Ba2O(SO4) [I4/mcm] was studied in r²SCAN, where its formation energy equals -2.34 eV per atom. Within r2SCAN+U, Ni$_{4}$O$_{9}$P$_{2}$ [P2$_{1}$/c] is found to have a formation energy of -1.86 eV per atom. alpha-O$_{4}$SnW was studied in r²SCAN, where its formation energy equals -2.02 eV per atom. In the lab, O4SnW (phase not stated) shows a formation enthalpy of -1163 kJ/mol (298 K). Within r2SCAN+U, CoCrF$_{6}$Rb [C2/m] is found to have a formation energy of -2.86 eV per atom. AuSbSr$_{2}$ [Fm$\bar{3}$m] was studied in r²SCAN, where its formation energy equals -1.07 eV per atom. Al$_{6}$Fe [Cmcm] was studied in r²SCAN, where its formation energy equals -0.13 eV per atom. Within r2SCAN+rVV10, KHCO$_{3}$ [P2$_{1}$/c] is found to have a formation energy of -1.66 eV per atom. In the lab, it shows a formation enthalpy of -963.2 kJ/mol (298 K). Cr$_{2}$Te$_{4}$V [C2/m] was studied in r2SCAN+rVV10, where its formation energy equals -0.51 eV per atom. Within r²SCAN, F$_{6}$GeTi [Fm$\bar{3}$m] is found to have a formation energy of -3.03 eV per atom. Cu$_{3}$SbTe$_{4}$ [I$\bar{4}$2m] was studied in r2SCAN+rVV10, where its formation energy equals -0.06 eV per atom. Within PBEsol, Ca5Sb3 [P63/mcm] is found to have a formation energy of -1.03 eV per atom. F$_{2}$N$_{5}$PS$_{3}$ [R3m] was studied in r2SCAN+rVV10, where its formation energy equals -0.22 eV per atom. Within r²SCAN, O$_{6}$SbTiY [P312] is found to have a formation energy of -2.84 eV per atom. Within r²SCAN, GaSe$_{4}$Th$_{5}$ [I4/m] is found to have a formation energy of -1.52 eV per atom. Na$_{2}$O$_{4}$U [Pccn] was studied in r2SCANh, where its formation energy equals -2.82 eV per atom. When it is measured, the formation enthalpy is -1880 kJ/mol (at 298 K, by solution calorimetry). Within r²SCAN, Ni$_{3}$Si [Pm$\bar{3}$m] is found to have a formation energy of -0.44 eV per atom. In experiments on it, the formation enthalpy is -149 kJ/mol, or -0.386 eV/atom (298 K). Within r²SCAN, B$_{4}$CrTb [Pbam] is found to have a formation energy of -0.71 eV per atom. AlCrO$_{6}$Sb [P4$_{2}$nm] was studied in r²SCAN, where its formation energy equals -2.25 eV per atom. K$_{2}$Se$_{5}$Sn$_{2}$ [C2/c] was studied in r2SCAN+rVV10, where its formation energy equals -0.86 eV per atom. Ba2H3Br [P-3m1] was studied in r²SCAN, where its formation energy equals -1.16 eV per atom. AlFe$_{3}$Li$_{4}$O$_{8}$ [R$\bar{3}$m] was studied in HSE06, where its formation energy equals -2.12 eV per atom. CCr$_{2}$ [Pbcn] (NM calculation) was studied in r²SCAN, where its formation energy equals 0.07 eV per atom. Within r2SCAN+U, F$_{5}$MnSr [C2/c] is found to have a formation energy of -3.42 eV per atom. Mo$_{7}$Ta [Immm] was studied in r²SCAN, where its formation energy equals -0.07 eV per atom. half-Heusler PdSnZr was studied in r2SCANh, where its formation energy equals -0.93 eV per atom. B$_{4}$F$_{2}$O$_{6}$Sr [P$\bar{1}$] was studied in r²SCAN, where its formation energy equals -2.96 eV per atom. CaN$_{3}$Ti$_{2}$ [Immm] was studied in r²SCAN, where its formation energy equals -1.69 eV per atom. Within r²SCAN, SrGe3 [I4/mmm] is found to have a formation energy of -0.29 eV per atom. CuLaOS [P4/nmm] was studied in r²SCAN, where its formation energy equals -2.28 eV per atom. MoRe$_{2}$Ti [Fm$\bar{3}$m] was studied in r²SCAN, where its formation energy equals -0.34 eV per atom. Within PBEsol, Bi$_{2}$SiTh$_{3}$ [P$\bar{3}$m1] is found to have a formation energy of -0.64 eV per atom. CaMgO$_{6}$Si$_{2}$ diopside was studied in r²SCAN, where its formation energy equals -3.20 eV per atom. As measured, it has a formation enthalpy of -3202 kJ/mol (clinodiopside, 298 K, calorimetry).